In experiments on Cu3N (cubic anti-ReO3, Pm-3m), the highest zone-centre phonon is 629.1 cm⁻¹ (film, FTIR reflectivity and transmissivity). At the r²SCAN level, Cu3N [Pm-3m] (+3% uniaxial strain along [111], other dimensions held) (remark: without LO-TO splitting) shows a highest phonon wavenumber at q = 0 (without LO–TO splitting) of 640 cm⁻¹.
At the PET-OMAD-S+D3(BJ) (machine-learned potential) level, BaSBr [No. 71] shows a G_VRH of 6.57 GPa, a polycrystalline Young's modulus (Hill) of 18.29 GPa, a Poisson's ratio νH in the Hill approximation of 0.392, a speed of sound (longitudinal, polycrystalline) of 2.947 km/s, a speed of sound (shear waves, polycrystal) of 1.243 km/s and a Debye temperature from elastic wave velocities of 131.2 K.